DFT results

Ba2Sr2BiSb [Imm2] was studied in SevenNet-0 (machine-learned potential), where its average volume per atom equals 42.4 Å³/atom.
Within RPBE, SnMnCu2S4 [Fmm2, no. 42] is found to have a net magnetic moment μ of 0.61 μB per atom. Experimentally, SnMnCu2S4 (I-42m) has a saturation moment per atom of 0.5875 μB (in a saturating field, 1.4 K, vibrating-sample magnetometry).